Simulation summary

α-tungsten carbide by LDA → density of states within about 0.2 eV of the Fermi level 0.149 states/eV per atom
gamma-MoC in P-6m2 by WC → density of states within about 0.2 eV of the Fermi level 0.208 states/eV per atom, mean Fermi velocity 5.769 10⁵ m/s, Drude plasma energy (mean over directions) 4.282 eV, Drude plasma energy (in the basal plane) 4.442 eV, Drude plasma energy (along c) 3.944 eV, resistivity times mean free path, ρλ (mean over directions) 16.17 10⁻¹⁶ Ω m²
trigonal Pt-Al compound Pt2Al3 in P-3m1, constrained to the Pt2Cu3 lattice by LDA → density of states within about 0.2 eV of the Fermi level 0.161 states/eV per atom
hexagonal zirconium tungsten aluminum carbide (ZrWAlC) in P63mc by PBEsol → density of states within about 0.2 eV of the Fermi level 0.454 states/eV per atom, shear modulus (Hill average) 116.5 GPa, Young's modulus (Hill average) 286.0 GPa, elastic constant C11 312.3 GPa, elastic constant C12 85.53 GPa, elastic constant C13 118.6 GPa
D022 TaNi3 in I4/mmm by PBE → density of states within about 0.2 eV of the Fermi level 0.392 states/eV per atom, mean Fermi velocity 4.230 10⁵ m/s
tetragonal Ti2HfC2N in I4mm, constrained to the Ti2VC2N lattice by LDA → density of states within about 0.2 eV of the Fermi level 0.241 states/eV per atom
NbTi2C3 in P-3m1 by WC → density of states within about 0.2 eV of the Fermi level 0.278 states/eV per atom
rhombohedral zirconium niobium molybdenum carbide (ZrNbMoC2) in R3m by vdW-DF-cx → density of states within about 0.2 eV of the Fermi level 0.299 states/eV per atom
rock-salt zirconium monocarbide in Fm-3m, +1.5% isotropic strain within the (001) plane by BLYP → density of states within about 0.2 eV of the Fermi level 0.152 states/eV per atom, mean Fermi velocity 5.471 10⁵ m/s, Drude plasma energy (mean over directions) 3.003 eV, Drude plasma energy (in the basal plane) 3.021 eV, resistivity times mean free path, ρλ (mean over directions) 33.85 10⁻¹⁶ Ω m², resistivity times mean free path, ρλ (in the basal plane) 33.22 10⁻¹⁶ Ω m²
orthorhombic SiPt in Pmma by PBEsol → density of states within about 0.2 eV of the Fermi level 0.369 states/eV per atom
body-centered cubic niobium metal, +1.5% (001) biaxial strain, out-of-plane dimension fixed by PBEsol → density of states within about 0.2 eV of the Fermi level 1.543 states/eV per atom, mean Fermi velocity 5.504 10⁵ m/s, Drude plasma energy (mean over directions) 9.122 eV, Drude plasma energy (in the basal plane) 9.075 eV, Drude plasma energy (along c) 9.216 eV, resistivity times mean free path, ρλ (mean over directions) 3.928 10⁻¹⁶ Ω m² [experimental value: unstrained Nb (Im-3m): plasma energy = 7.91 eV (from infrared Drude fit, optical), plasma energy = 7.21 eV (from infrared Drude fit, optical), product of resistivity and mean free path = 3.72 10⁻¹⁶ Ω m² (the material constant of Mayadas et al.)]
Pd in Fm-3m, at 2 GPa by PBEsol+SOC → density of states within about 0.2 eV of the Fermi level 2.035 states/eV per atom, mean Fermi velocity 2.957 10⁵ m/s
B1 scandium monosulfide, under 5 GPa pressure by PBE → density of states within about 0.2 eV of the Fermi level 0.479 states/eV per atom, mean Fermi velocity 7.793 10⁵ m/s
beta1-trinickel silicide, [110] axis strained by -2.4%, remaining dimensions unchanged by LDA (remark: doubtful) → density of states within about 0.2 eV of the Fermi level 0.428 states/eV per atom
hcp thallium metal, under 2 GPa pressure by r2SCAN+D4 → density of states within about 0.2 eV of the Fermi level 0.393 states/eV per atom, mean Fermi velocity 11.98 10⁵ m/s
body-centered cubic potassium metal, under 2 GPa pressure by PBE+D3(BJ) → density of states within about 0.2 eV of the Fermi level 0.679 states/eV per atom, mean Fermi velocity 8.126 10⁵ m/s, Drude plasma energy (mean over directions) 4.674 eV, resistivity times mean free path, ρλ (mean over directions) 17.82 10⁻¹⁶ Ω m² [experimental value: K (bcc, Im-3m) at ambient pressure: plasma energy = 3.72 eV (optical)]